LiSrBO₃ (#14), at the r²SCAN equilibrium geometry by B3LYP => calculated electronic band gap 6.64 eV [experiment: LiSrBO3 (P21/c): optical gap 5.81 eV (powder, Gd-doped phosphor study, sol-gel, diffuse reflectance)]
alpha-yttrium trialuminide by B3LYP => cell volume per atom 20.2 Å³ per atom
alpha-calcium silicon nitride by r2SCAN+D3 => cell volume per atom 11.9 Å³ per atom [experiment: volume 12.11 Å³/atom (150 K, diffraction)]
wurtzite magnesium telluride by LAK => ΔHf -0.97 eV atom⁻¹ [experiment: formation enthalpy -208 kJ/mol (wurtzite (B4), 298 K)]
neodymium hexaboride (#221) by rev-vdW-DF2 => single-crystal elastic constant C33 469 GPa, single-crystal elastic constant C44 67.1 GPa, single-crystal elastic constant C66 67.1 GPa [experiment: C44 59 GPa (single crystal, 200 K, ultrasonic)]
rock-salt NaF (Fm-3m) by LAK => B0 64 GPa [experiment: bulk modulus 46.5 GPa (NaCl structure, 298 K, adiabatic)]
Sc₅Si₃ (#193) by PBE+D3 => ΔHf -0.83 eV atom⁻¹ [experiment: formation enthalpy -719.1 kJ/mol (solute-solvent drop calorimetry at 1473 K)]
Sr₂Bi₂O₅ (#62) by vdW-DF2 => unit-cell edge length a 14.914 angstrom, unit cell dimension b 6.340 angstrom, unit-cell edge length c 7.831 angstrom [experiment: a = 14.293, b = 6.172, c = 7.651 Å (XRD, on the paper's own axes)]